DFT results

## Y2Co3 (space group Cmce, orthorhombic)
r2SCAN+rVV10 results
maximum local magnetic moment: 1.80 μ_B
magnetisation μ0M: 0.00 T
abs((N_↑ − N_↓)/(N_↑ + N_↓)) at EF: 0.00 %
min(E_non-FM) − EFM: -17 meV per magnetic atom

## Gd2Ge2O7 (space group P1)
r²SCAN results
remark: the magnetic order is undecided
maximum local magnetic moment: 6.88 μ_B
magnetisation μ0M: 0.00 T
min(E_non-FM) − EFM: -1 meV per magnetic atom

## Ga2VO4 (space group Imma, orthorhombic)
r2SCANh results
maximum local magnetic moment: 2.15 μ_B
magnetisation μ0M: 0.00 T

## HoFe2Ge2 (space group I4/mmm)
r²SCAN results
remark: 4f moments left out
maximum local magnetic moment: 2.76 μ_B
magnetisation μ0M: 0.75 T
abs((N_↑ − N_↓)/(N_↑ + N_↓)) at EF: 4 %
min(E_non-FM) − EFM: 34 meV per magnetic atom
expt.: saturation moment per atom = 1.94 μB (along c, 2 K, SQUID magnetisation at 55 kOe)

## Mn2Ni5Ge (space group P4/mmm, tetragonal)
r²SCAN results
maximum local magnetic moment: 3.62 μ_B
magnetisation μ0M: 1.23 T
abs((N_↑ − N_↓)/(N_↑ + N_↓)) at EF: 38 %
min(E_non-FM) − EFM: 18 meV per magnetic atom

## BiMoO4 (space group Pna21, orthorhombic)
r²SCAN results
remark: the magnetic order is undecided
maximum local magnetic moment: 0.48 μ_B
magnetisation μ0M: 0.13 T
min(E_non-FM) − EFM: 2 meV per magnetic atom

## cobalt(II) metaphosphate (space group C2/c, monoclinic)
r²SCAN results
maximum local magnetic moment: 2.60 μ_B
magnetisation μ0M: 0.00 T
min(E_non-FM) − EFM: -13 meV per magnetic atom

## Ta4MoFe (space group P-3m1, trigonal)
r²SCAN results
maximum local magnetic moment: 2.17 μ_B
magnetisation μ0M: 0.00 T
abs((N_↑ − N_↓)/(N_↑ + N_↓)) at EF: 0.00 %
min(E_non-FM) − EFM: -26 meV per magnetic atom

## Ti2AgC (space group P63/mmc, hexagonal)
r²SCAN results
remark: the magnetic order is undecided
maximum local magnetic moment: 0.11 μ_B
magnetisation μ0M: 0.11 T
abs((N_↑ − N_↓)/(N_↑ + N_↓)) at EF: 32 %

## ordered PuGa1.5Al0.5 (space group P63/mmc, hexagonal)
r²SCAN results
maximum local magnetic moment: 5.08 μ_B
magnetisation μ0M: 0.00 T
abs((N_↑ − N_↓)/(N_↑ + N_↓)) at EF: 0.00 %
min(E_non-FM) − EFM: -6 meV per magnetic atom

## Mn2FeTaO6 (space group R3, rhombohedral)
r²SCAN results
maximum local magnetic moment: 4.07 μ_B
magnetisation μ0M: 0.00 T
min(E_non-FM) − EFM: -134 meV per magnetic atom

## MnGa4 (space group Im-3m, cubic)
r²SCAN results
maximum local magnetic moment: 1.90 μ_B
magnetisation μ0M: 0.00 T
abs((N_↑ − N_↓)/(N_↑ + N_↓)) at EF: 0.00 %
min(E_non-FM) − EFM: -148 meV per magnetic atom
expt.: ordered moment = 0.8 μB (cubic PtHg4 type, for Mn, 1.5 K, neutron powder diffraction)

## CaMnPF (space group P4/nmm, tetragonal)
r²SCAN results
maximum local magnetic moment: 3.61 μ_B
magnetisation μ0M: 0.00 T
min(E_non-FM) − EFM: -544 meV per magnetic atom

## Heusler Co2TiAl
r²SCAN results
maximum local magnetic moment: 1.12 μ_B
magnetisation μ0M: 0.00 T
abs((N_↑ − N_↓)/(N_↑ + N_↓)) at EF: 0.00 %
min(E_non-FM) − EFM: -24 meV per magnetic atom
expt.: ordered moment = 0.35 μB (for Co), net moment = 0.185 μB/atom

## NdCoSi (space group P4/nmm, tetragonal)
r²SCAN results
remark: 4f moments left out
maximum local magnetic moment: 0.87 μ_B
magnetisation μ0M: 0.00 T
abs((N_↑ − N_↓)/(N_↑ + N_↓)) at EF: 0.00 %
min(E_non-FM) − EFM: -10 meV per magnetic atom

## Fe6Ga (space group R-3m)
r²SCAN results
maximum local magnetic moment: 2.77 μ_B
magnetisation μ0M: 2.13 T
abs((N_↑ − N_↓)/(N_↑ + N_↓)) at EF: 22 %
min(E_non-FM) − EFM: 68 meV per magnetic atom